Simulation summary

Al3ZnIr4 [No. 47] | r²SCAN | computed band-gap energy 0.00 eV
Ga2MnF6 [No. 15] | r²SCAN+U | ρ 3.81 g/cc | energy relative to the most stable decomposition products 30 meV/atom
FeCuPb2Sr2O6 [No. 30] | HSE | computed band-gap energy 2.45 eV
spinel MnFe2O4 [Fd-3m] | derived from the RPA on the spins' coupling (on r²SCAN+U's orbitals) | energy gain of the best antiparallel spin arrangement over parallel alignment in the random phase approximation 161 meV per magnetic atom
tetragonal RhTi | r²SCAN | formation energy -0.79 eV/atom [lab value: RhTi (phase not stated): formation enthalpy = -143 kJ/mol (calorimetry at 1400 K, high-temperature mixing calorimetry)]
Zr2S [No. 58] | GGA-PBEsol | net magnetic moment μ 0.00 Bohr magnetons per atom
NaGaTe2 [I-42d] | r²SCAN+rVV10 | computed band-gap energy 1.97 eV
Fe3Pt5 [Ibam] | r²SCAN | ρ 16.48 g/cc | energy relative to the most stable decomposition products 15 meV/atom | atomization energy per atom 5.60 eV/atom | DOS(EF) 0.52 per eV per atom
ScSrSi4N7 [No. 186] | HSE | computed direct band gap 4.47 eV | computed Eg^SOC 4.34 eV
CrB4 [Im-3m] | r²SCAN | ρ 3.37 g/cc | energy relative to the most stable decomposition products 983 meV/atom | atomization energy per atom 4.94 eV/atom | DOS(EF) 0.08 per eV per atom [lab value: CrB4 (orthorhombic, Pnnm): density = 4.25 g/cm³]
Nowotny–Juza ZnLiP | r²SCAN | mean atomic volume 15.5 Å³/atom [lab value: volume = 16.08 Å³/atom (diffraction)]
Mo2LaO6 [No. 4] | r²SCAN+U | modulus of rigidity (G) 46 GPa | tensile modulus 124 GPa